Calculated properties

formula, symmetry, system, method, remark, result, experimental value
TaCo2, Cmmm, -, PET-OMat-S (machine-learned potential), -, formation enthalpy -0.22 eV/atom, -
B2 GaCo, -, -, GGA-PBEsol, -, lattice constant a 2.840 angstrom; density 9.328 g cm⁻³; mean nearest-neighbour distance 2.459 angstrom; average distance between Co and its 8 nearest neighbours 2.459 angstrom, a = 2.878 Å (diffraction)
RbCN, R3m, -, mTASK, -, median optical transition energy 14.25 eV, -
Au3InSb2, I4/mmm, -, r²SCAN, -, lattice constant a 3.974 angstrom; c 17.62 angstrom; density 11.33 g cm⁻³; mean nearest-neighbour distance 2.780 angstrom; average distance between Sb and its 6 nearest neighbours 2.847 angstrom, -
Sc4BC, Imma, (1+1) SL, PET-MAD-S 1.6 (machine-learned potential), -, volume 19.0 Å³ per atom, -
SnAlTi6, P-3m1, (2+2) SL, GGA-PBEsol, -, volume 16.7 Å³ per atom, -
CuTiAu4, Amm2, (1+1) SL, mBEEF, -, calculated bandgap energy 0.00 eV, -
PtFeNb2Ta2, Cmme, (1+1) SL, SevenNet-0 (machine-learned potential), -, formation enthalpy -0.34 eV/atom, -
MoVB3, C2/m, (2+2) SL, HSE, -, calculated bandgap energy 0.00 eV, -
rock salt ZnS, Fm-3m, -, DFT-LDA, -, volume 15.3 Å³ per atom, "ZnS (4-layer polytype, P63mc): volume 19.81 Å³/atom (diffraction)"
Zn3GaTi2, R-3m, -, GGA-PBEsol, -, "near-Fermi-level density of states (DOS, window half-width ≈ 0.4 eV) 0.930 states/eV per atom; maximum site-projected spin moment 0.000 μ_B", -
CeK2I5Br, Cm, -, GGA-PBEsol, -, volume 41.4 Å³ per atom, -
Zn4Au6NbTa, P4/mmm, (1+1) SL, MACE-MPA-0 (machine-learned potential), -, K0 133 GPa, -
TaMgCaN3, C2, -, HSE, -, calculated bandgap energy 2.47 eV, -
MoWCr4, Pmma, 2 + 2 superlattice, GGA-PBEsol, -, volume 12.7 Å³ per atom, -
HgZnCdMgSe4, Pm, (2+2) SL, GGA-PBEsol, doubtful, reciprocal of the direction-averaged inverse hole effective mass 0.186 mₑ, -